Computed values

Formula; Space group; System; measured; Functional; Remark; Result
ZrAgPdAu; Pmmm; -; -; r²SCAN+SOC; -; "electronic DOS in a window of about ±0.2 eV centered on the Fermi energy 0.666 states/eV per atom; ⟨v_F⟩ 4.475 10⁵ m/s"
Ni2B (dinickel boride); P63/mmc, no. 194; -; -; SCAN; -; electronic DOS in a window of about ±0.2 eV centered on the Fermi energy 0.595 states/eV per atom
W2VSi2 (tungsten vanadium silicide); P4/mbm, no. 127; -; -; HSE06 hybrid DFT; -; electronic DOS in a window of about ±0.2 eV centered on the Fermi energy 0.427 states/eV per atom
intermetallic MgCo3Al2; P4/mmm, no. 123; -; -; r2SCAN meta-GGA; -; "electronic DOS in a window of about ±0.2 eV centered on the Fermi energy 0.306 states/eV per atom; isotropically averaged Drude plasma energy 4.489 eV; in-plane Drude plasma frequency 4.695 eV; c-axis Drude plasma frequency 4.043 eV; direction-averaged ρλ 13.82 10⁻¹⁶ Ω m²; product of resistivity and electron mean free path in the ab plane 12.56 10⁻¹⁶ Ω m²"
Ni2Ge (dinickel germanide); P63/mmc, no. 194; +2% biaxial strain in the (0001) plane; -; MS-PBEl; -; "electronic DOS in a window of about ±0.2 eV centered on the Fermi energy 0.605 states/eV per atom; E_strain 14.14 meV per atom; mean in-plane stress σ_∥ (positive = tensile) 8.446 GPa"
fct iron platinum; -; at 12 GPa; FePt (P4/mmm): ordered moment 2.8 μB (for Fe, by neutron diffraction, on a bulk sample); DFT-LDA; -; "electronic DOS in a window of about ±0.2 eV centered on the Fermi energy 0.867 states/eV per atom; ⟨v_F⟩ 4.136 10⁵ m/s; spin polarization near the Fermi level 2.26 %; maximum spin magnetic moment on a single atom 2.598 Bohr magnetons"
intermetallic AgPt2Zn; I-4m2, no. 119; on the lattice of RhPt2Zn; -; rev-vdW-DF2; -; "electronic DOS in a window of about ±0.2 eV centered on the Fermi energy 0.555 states/eV per atom; ⟨v_F⟩ 4.668 10⁵ m/s"
GaB4N4P; R3m, no. 160; -; -; AM05; -; electronic DOS in a window of about ±0.2 eV centered on the Fermi energy 0.037 states/eV per atom
TiSi; P4/mmm; on the lattice of TiAl; -; HSE06 hybrid DFT; doubtful; electronic DOS in a window of about ±0.2 eV centered on the Fermi energy 0.384 states/eV per atom
TaNbAsP; Imm2, no. 44; -; -; DFT-LDA; -; electronic DOS in a window of about ±0.2 eV centered on the Fermi energy 0.144 states/eV per atom
purple plague (AuAl2); -; -; -; DFT-LDA; -; "electronic DOS in a window of about ±0.2 eV centered on the Fermi energy 0.301 states/eV per atom; ⟨v_F⟩ 10.96 10⁵ m/s"
alpha-VIr; Cmmm, no. 65; -1.5% uniaxial strain along [100], other dimensions held; -; revTPSS; doubtful: the average over energy may be far from the value at the Fermi level itself, and can even change the other way; electronic DOS in a window of about ±0.2 eV centered on the Fermi energy 0.583 states/eV per atom
intermetallic Y3Pd2Ga; P4/mmm, no. 123; -; -; r2SCAN meta-GGA; -; "electronic DOS in a window of about ±0.2 eV centered on the Fermi energy 0.521 states/eV per atom; isotropically averaged Drude plasma energy 4.772 eV; in-plane Drude plasma frequency 5.029 eV; c-axis Drude plasma frequency 4.212 eV; direction-averaged ρλ 13.44 10⁻¹⁶ Ω m²; product of resistivity and electron mean free path in the ab plane 11.89 10⁻¹⁶ Ω m²"
Cu2GeS3; Imm2; on the lattice of Cu2GeSe3; -; DFT (PBEsol); -; electronic DOS in a window of about ±0.2 eV centered on the Fermi energy 0.185 states/eV per atom
Mn2Ge (manganese germanide); P63/mmc, no. 194; +1.5% shear strain between [0001] and [11-20]; -; r2SCAN meta-GGA; -; "electronic DOS in a window of about ±0.2 eV centered on the Fermi energy 0.500 states/eV per atom; spin polarization near the Fermi level -23.27 %; maximum spin magnetic moment on a single atom 3.460 Bohr magnetons; E_strain 0.527 meV per atom; shearing stress 0.823 GPa"
WCuNi2; I-4m2; -; -; HSE06 hybrid DFT; -; "electronic DOS in a window of about ±0.2 eV centered on the Fermi energy 0.590 states/eV per atom; ⟨v_F⟩ 3.259 10⁵ m/s"